| formula | symmetry | system | theory | remark | electron affinity χ [eV] | expt. |
|---|---|---|---|---|---|---|
| BeTlSbCl6 | P3 | atomically thin sheet, 1-layer slab | rev-vdW-DF2 | doubtful | 2.12 | - |
| RbHgBr3 | C2/m | (001) surface, 5.1 Å film | PBEsol | - | 3.75 | - |
| Ge9C(11-20) surface | R3m | 3.9 Å slab | PBEsol | - | 4.38 | - |
| AcHO2(1 0 0) surface | P2_1 | 17.0 Å slab | optB86b-vdW | - | 1.77 | - |
| Mg5SSe4(0 1 0) surface | Immm | 5.4 Å slab | rVV10 | - | 3.28 | - |
| 2H-WS2 | - | atomically thin sheet, number of layers: 3 | r2SCAN+D3(BJ) | - | 3.97 | WS2 (R3m): electron affinity = 3.62 eV (film, 1 layer, inverse photoemission with UPS) |
| LiYbO2 | - | thin film exposing the (001) face, about 7 Å thick, with iron in place of the outermost ytterbium | HSE06 | doubtful | 3.69 | - |
| HfWO4 | I41md | (110) surface, 7.2 Å film | r2SCAN | - | 3.93 | - |
| CaTi2WO8(1 0 0) surface | C2/m | 10.5 Å slab | LDA | - | 5.35 | - |
| In4AlN5 | Cm | (010) surface, 3.4 Å film | r2SCAN | doubtful: the cells may differ in a second way, such as a distortion that only some of them made, so their differences needn't come from the stated change | 3.91 | - |
| RbSnInCl6(11-20) surface | P312 | 10.6 Å slab | HSE06 | - | 3.16 | - |
| Sr2ZnNBi(0 1 0) surface | P2_1/m | 4.2 Å slab | PBEsol | - | 2.19 | - |
| SrCaSi4(11-20) surface | P-3m1 | 3.9 Å slab | HSEsol | doubtful: this k-mesh is coarse for a metal | 3.68 | - |
| ZnIn2S4 | - | atomically thin sheet | N12 | doubtful | 4.05 | - |
| Ga2PSb(1 1 0) surface | I-42d | 16.3 Å slab | r2SCAN+D3(BJ) | - | 4.04 | - |
| HgZnO2 | R-3m | (11-20) surface, 8.0 Å film | PBEsol | - | 4.43 | - |
| TlInSe | - | thin film exposing the (100) face, ~11 Å thick, indexed on the ordered crystal's axes, outermost Tl replaced by K | vdW-DF2 | - | 1.71 | - |
| CaMgGe(1 0 0) surface | Pnma | 11.1 Å slab | MS-PBEl | - | 1.78 | - |
| YbBr2(0 1 0) surface | Pbca | 13.5 Å slab | PBEsol | - | 3.80 | - |
| ZrP2O6F2 | - | atomically thin sheet | HSE06 | - | 3.06 | - |
| Sr3SSe2(11-20) surface | P-3m1 | 4.3 Å slab | r2SCAN+D3(BJ)-ATM | - | 1.78 | - |
| MgB2F8 | C2/m | sheet, 1 layer | r2SCAN | - | 1.75 | - |
| Ge4S2SeTe(0 1 0) surface | P2_1/m | 3.9 Å slab | HSE06 | - | 3.79 | - |
| TiSn4S5Se5 | - | neutral S-on-Se antisite defect (S_{Se}) (site 5 of 5) in a sheet, 30-site supercell | TASK | doubtful | 5.50 | - |